Simulation summary

Calculations on Mn substituting for Ta in D022 TaAl3 [I4/mmm] (20% Mn) with HSE06 hybrid DFT yield a near-Fermi-level density of states (DOS, window half-width ≈ 0.4 eV) of 0.150 states/eV per atom, a degree of spin polarisation around EF of -22.88 %, a net magnetic moment of the simulation cell (spin only) of 2.696 Bohr magnetons and a largest atomic spin magnetic moment of 3.636 Bohr magnetons.
With r2SCAN+rVV10, we obtain for Ti2Si3C5 [Cm] a calculated band-gap energy of 1.49 eV.
With r2SCAN meta-GGA, we obtain for an In-on-Mg substitution in ordered Mg0.25Zn0.75S [I-42m] (1 in 4) a calculated width of the largest electronic gap close to EF of 2.285 eV and a calculated HOMO-LUMO gap of 0.000 eV. As measured, Mg0.25Zn0.75S (alloy, P63mc) has a band gap of 3.95 eV (film, 300 K, optical transmission).
Calculations on AgGa2AsSeS [C222_1] with HSE06 hybrid DFT yield a calculated band-gap energy of 1.07 eV.
With DFT (PBEsol), we obtain for InAu2Sb [Pmmn] a lattice parameter a of 4.383 Å, a lattice parameter b of 5.517 Å, a cell parameter along the c axis of 7.426 Å, a mass per unit volume of 11.66 g/cc, an average nearest-neighbour interatomic distance of 2.790 Å and a smallest interatomic separation of 2.734 Å.
With DFT (PBEsol), we obtain for a CaNi2Ga(10-10) slab [P6_3/mmc] (10.6 Å film) a vacuum work function of 3.56 eV.
Calculations on a neutral C vacancy (site 1 of 3) in ordered Hf0.2Ti0.8C [R-3m] (40-atom cell, from the pure elements) with DFT (PBEsol) yield a formation enthalpy of 1.10 eV.
With DFT-LDA, we obtain for a sheet of CaO4Cl2 [Ccce] (1 layer) a calculated band-gap energy of 3.06 eV.
Calculations on a neutral Ni interstitial in NiNbGe2 [P4/nmm] (32-atom cell, from the pure elements) with r2SCAN meta-GGA (remark: doubtful) yield a formation enthalpy of 0.86 eV.
Calculations on a BaCu2S2(001) slab [Pnma] (15.3 Å film) with r2SCAN+D4 yield a calculated min. direct gap of 1.039 eV. When bulk BaCu2S2 (α, Pnma) is measured, the band gap is 2.3 eV.
With DFT (PBEsol), we obtain for a Ru-on-Fe substitution (next to 6 Fe, 2 Ni and 4 Pt) in Fe3Pt2Ni3 [P4mm] (1 in 12) a substitution energy E_sub of 0.58 eV.
With HSE06 hybrid DFT, we obtain for a nanosheet of Ca2HgI4 [R-3m] (1 layer) (remark: doubtful: it includes the strain energy of another functional's geometry) a ΔHf of -1.59 eV per atom.
With WC, we obtain for a La4YSn3(101) slab [I4/mcm] (11.1 Å film) (remark: doubtful: it includes the strain energy of another functional's geometry) a specific surface energy of 1.03 J/m2.
With WC, we obtain for a MnP-type PtGe(110) slab (6.2 Å film) a near-Fermi-level density of states (DOS, window half-width ≈ 0.2 eV) of 0.389 states/eV per atom.
Calculations on Ti2TaMn [P4/mmm] with DFT (PBEsol) yield a ΔHf of -0.12 eV per atom.
Calculations on EuRh2Ge2 [I4/mmm] with DFT (PBEsol) yield a near-Fermi-level density of states (DOS, window half-width ≈ 0.2 eV) of 1.021 states/eV per atom, a degree of spin polarisation around EF of 65.48 % and a largest atomic spin magnetic moment of 6.730 Bohr magnetons.